Simulation summary

MgPt2In in P4/mmm; SOGGA; average volume per atom 16.3 Å3/atom
B6P2AsSb3 in P3m1, -0.8% biaxial strain in the (10-10) plane; r²SCAN+rVV10; average volume per atom 14.9 Å3/atom
VFeSb in P6<sub>3</sub>/mmc, uniaxially strained by +3% along [1-100]; DFT (PBEsol); average volume per atom 14.2 Å3/atom
BaPb<sub>2</sub>F<sub>6</sub> in Immm; AM05; average volume per atom 17.7 Å3/atom
AlRhF<sub>6</sub> in R-3, uniaxially strained by +3% along [1-100]; MACE-MPA-0+D3(BJ) (machine-learned potential); average volume per atom 11.8 Å3/atom
YLuV<sub>2</sub>O<sub>8</sub> in I-4m2; DFT (PBEsol); average volume per atom 12.9 Å3/atom
chalcopyrite CuGaTe<sub>2</sub>; PET-OMAD-S (machine-learned potential); average volume per atom 26.9 Å3/atom
MnCoNi<sub>4</sub> in Pmmm; DFT (PBEsol); average volume per atom 10.5 Å3/atom
BaLaZr<sub>2</sub>O<sub>5</sub> in P4/mmm; PBEsol+U; average volume per atom 15.0 Å3/atom
wurtzite BP in P63mc, +1.6% uniaxial strain along [11-20]; DFT (PBEsol); average volume per atom 11.7 Å3/atom; vs experiment: unstrained BP (F-43m): volume = 11.77 Å³/atom (diffraction)
Zr<sub>2</sub>SbS in R3m; optB86b-vdW; average volume per atom 20.7 Å3/atom
NbIr in P2<sub>1</sub>/m; r2SCAN meta-GGA; average volume per atom 16.1 Å3/atom; vs experiment: NbIr (P4/mmm): volume = 15.68 Å³/atom (diffraction)
HfPdAgIn in F-43m; r²SCAN+rVV10; average volume per atom 18.0 Å3/atom
K<sub>5</sub>H<sub>4</sub>F in R-3m; HSE06 hybrid DFT; average volume per atom 21.9 Å3/atom
D022 TaPd3 in I4/mmm, +2.4% uniaxial strain along [100]; HSE06 hybrid DFT; average volume per atom 15.2 Å3/atom; vs experiment: unstrained TaPd3 (I4/mmm): volume = 15.01 Å³/atom (diffraction)
ZrPt2Se5Te in Cm; optB88-vdW; average volume per atom 25.1 Å3/atom
antiperovskite Sc<sub>3</sub>InN, uniaxially strained by -3% along [111]; PET-MAD-S 1.6 (machine-learned potential); average volume per atom 17.3 Å3/atom; vs experiment: unstrained Sc3InN (Pm-3m): volume = 17.60 Å³/atom (diffraction)
Pd2PtTe3Se3 in R3; TM; average volume per atom 21.9 Å3/atom
Y<sub>2</sub>H<sub>2</sub>Se<sub>3</sub>S in Pm; rVV10; average volume per atom 23.8 Å3/atom
Pd<sub>2</sub>Te<sub>2</sub>SeS in Pm; MS1; average volume per atom 21.2 Å3/atom
Ti2RhCuAl2 in P-6m2; TM; average volume per atom 14.5 Å3/atom
LaIrGe<sub>2</sub>Si in I4mm; MACE-MPA-0 (machine-learned potential); average volume per atom 19.5 Å3/atom
Al<sub>2</sub>O<sub>3</sub> in P6<sub>3</sub>/mmc, 4 GPa; DFT-LDA; average volume per atom 8.7 Å3/atom; vs experiment: Al2O3 (R-3c) at ambient pressure: volume = 8.47 Å³/atom (diffraction)
Li<sub>2</sub>PdF<sub>3</sub>Cl in Amm2; DFT (PBEsol); average volume per atom 13.8 Å3/atom
ordered NbAs<sub>0.25</sub>P<sub>0.75</sub> in Pmm2, (001) plane strained biaxially by -4.5%; MS-PBEl; average volume per atom 15.5 Å3/atom
TaVC in Cm; SCAN+rVV10; average volume per atom 12.2 Å3/atom
KBaTa<sub>2</sub>O<sub>6</sub> in Fm-3m; HSE06 hybrid DFT; average volume per atom 13.1 Å3/atom
Sn5S2Se2Te in R3m; PET-OMat-S (machine-learned potential); average volume per atom 27.8 Å3/atom
InAl<sub>5</sub>As<sub>3</sub>P<sub>3</sub> in P3m1; DFT (PBEsol); average volume per atom 22.4 Å3/atom
CdZn<sub>3</sub>SeTe<sub>3</sub> in Pmm2; DFT (PBEsol); average volume per atom 27.9 Å3/atom
ZrCuSi<sub>2</sub> in P4/nmm; r2SCAN meta-GGA; average volume per atom 15.5 Å3/atom
brookite (TiO<sub>2</sub>), uniaxially strained by +0.8% along [001]; GFN1-xTB (tight binding); average volume per atom 9.6 Å3/atom; vs experiment: unstrained TiO2 (Pbca): volume = 10.72 Å³/atom (diffraction)